First-principles data

crystal & symmetry & functional & remark & result & experimental value \\
\hline
VCaNaO$_4$ & #63 & PBE+U & - & volume per atom 14.4 Å^3/atom & volume 13.80 Å³/atom (diffraction) \\
MoNb$_2$ & #164 & optB88-vdW & doubtful & average Fermi velocity 6.208 10⁵ m/s & - \\